{"formula": "In2SeS", "sg": "P-6m2", "xc": "HSE06+D3(BJ)", "calculated widest DOS gap near the Fermi level EF [eV]": 1.277, "calculated energy of the lowest unoccupied state relative to the highest occupied state [eV]": 1.277}
{"formula": "(1 1 0) Co surface", "sg": "Fm-3m, cubic", "case": "slab thickness = 5.0 Å", "xc": "PBE", "net magnetic moment μ [μ_B/atom]": 1.74}
{"formula": "K3ZnH5", "sg": "I4/mcm", "case": "neutral K vacancy (10-fold site), 36-atom cell", "xc": "PBEsol", "mean outward NN displacement Δr around the defect [Å]": 0.151, "maximum host-atom displacement [Å]": 0.222}
{"formula": "Zn3SiGe2Cl18", "case": "sheet", "xc": "HSE06@PBE", "VBM depth below vacuum [eV]": 8.68}
{"formula": "monoclinic NaOH", "sg": "P21/m", "case": "neutral H interstitial, 24-atom cell", "xc": "PBE", "calculated widest DOS gap near the Fermi level EF [eV]": 2.263, "calculated energy of the lowest unoccupied state relative to the highest occupied state [eV]": 0.985}
{"formula": "ZrRuP", "sg": "Pnma, orthorhombic", "case": "As_P defect, doped with 25% arsenic", "xc": "LAK", "density of states within about 0.4 eV of the Fermi energy [states/eV per atom]": 0.508}
{"formula": "ordered ZnSn0.5Ge0.5N2", "sg": "Pc, monoclinic", "xc": "MACE-MPA-0+D3(BJ) (machine-learned potential)", "formation enthalpy [eV/atom]": -0.19}
{"formula": "Ge2SSe", "sg": "Pmn21", "xc": "r2SCAN", "calculated widest DOS gap near the Fermi level EF [eV]": 0.974, "calculated energy of the lowest unoccupied state relative to the highest occupied state [eV]": 0.974, "measured": "Ge2SSe (alloy, Pnma): band gap = 1.38 eV (polarised absorption and photoreflectance)"}
{"formula": "HfSiSe", "sg": "Pmmn, orthorhombic", "case": "neutral Se_i defect, -1% biaxial (100) strain, 24-atom supercell, elemental reference states", "xc": "PBEsol", "remark": "doubtful", "formation enthalpy [eV]": 5.50}
{"formula": "(1 0 0) Lu2Pd2Pb surface", "sg": "P4/mbm, tetragonal", "case": "slab thickness = 11.5 Å", "xc": "LDA", "remark": "doubtful: it includes the strain energy of another functional's geometry", "surface energy γ [J/m²]": 1.40}
{"formula": "GaAl2Sb3", "sg": "P3m1, trigonal", "case": "neutral V_Sb defect (next to 1 Al and 3 Ga), 24-site supercell", "xc": "PBE", "remark": "doubtful", "net spin magnetic moment per cell [μ_B]": 0.327, "maximum spin magnetic moment on a single atom [μ_B]": 0.025}
{"formula": "YSc5N6", "sg": "C2/m, monoclinic", "xc": "PBE", "B0 [GPa]": 187}
{"formula": "ordered CdSn2S1.5Se1.5", "sg": "P2/m, monoclinic", "xc": "PBEsol", "mean Cd–neighbor distance (6 nearest neighbors) [Å]": 2.794}
{"formula": "ordered In0.8Al0.2P0.6As0.4", "sg": "R3m, rhombohedral", "xc": "LDA", "C13 [GPa]": 39.74, "C33 [GPa]": 130.2, "C44 [GPa]": 29.17, "Poisson's ratio (Hill)": 0.292, "HV (empirical estimate) [GPa]": 5.025, "longitudinal wave velocity of the polycrystalline aggregate [km/s]": 4.824}
{"formula": "(0 1 0) BiSbSe3 surface", "sg": "Cc, monoclinic", "case": "slab thickness = 14.9 Å", "xc": "PBEsol", "surface energy γ [J/m²]": 0.18}
{"formula": "LiZn3", "sg": "P6_3/mmc, hexagonal", "xc": "PBEsol+D3(BJ)", "remark": "doubtful: it includes the strain energy of another functional's geometry", "formation enthalpy [eV/atom]": -0.16}